First-principles data

We ran r2SCAN+D4 on face-centered cubic Sr and found that its shear modulus (Hill average) is 5.90 GPa, its Young's modulus (Hill average) is 15.38 GPa, its elastic constant C11 is 16.13 GPa, its elastic constant C12 is 11.58 GPa, its elastic constant C44 is 10.92 GPa and its Poisson's ratio (Hill average) is 0.304. As measured, Sr (Fm-3m) has a shear modulus of 6.08 GPa (fcc, 298 K, annealed), a Young's modulus of 15.7 GPa (α (A1), 298 K), a C11 of 17 GPa (from measured phonon spectra), a C12 of 12.04 GPa (from measured phonon spectra), a C44 of 9.9 GPa (from measured phonon spectra) and a Poisson's ratio of 0.28 (fcc, polycrystal).